Computed values

compound, space group, case, functional, remark, average volume per atom [Å^3/atom], experiment
MnCoFe2Al8, P4/mmm, 1 + 1 superlattice, HSE06 hybrid DFT, -, 12.7, -
TaNbPd, P4/mbm, 1 + 1 superlattice, SCAN, -, 17.2, -
chalcopyrite zinc tin diphosphide, -, -, HSE06 hybrid DFT, -, 22.7, -
V4W2MnFe, Pmm2, -, SevenNet-0 (machine-learned potential), -, 13.3, -
KNaCd2Sb2, P-3m1, -, r2SCAN meta-GGA, -, 30.2, -
MnCuCo4Sn2, P4/mmm, 2 + 2 superlattice, HSE06 hybrid DFT, doubtful: it relaxed to a cell whose proportions differ from the given one's by over 8%, 14.7, -
Al6BiSbTe4, P4/nmm, 2 + 2 superlattice, DFT (PBEsol), -, 24.1, -
OsRuAl4, Pmc2_1, 1 + 1 superlattice, PET-MAD-S 1.6 (machine-learned potential), -, 13.9, -
TaNi3, Pmmn, -, r2SCAN meta-GGA, -, 12.0, volume 12.22 Å³/atom (diffraction)
MgZrNi4, F-43m, -, PET-OMat-S (machine-learned potential), -, 13.4, -
SrCaGe2N2, P2_1/m, 2 + 2 superlattice, HSE06 hybrid DFT, -, 17.1, -
CrCo2In, Fm-3m, -, DFT (PBEsol), -, 12.7, -